Simulation summary

monoclinic SrZrSi$_2$O$_7$ (C2), +2% biaxial strain in the (001) plane / rigid-ion Morse (force field) / volume: 13.3 Å³ per atom [experiment: unstrained SrZrSi2O7 (P21/c): volume = 13.28 Å³/atom (295 K, diffraction)]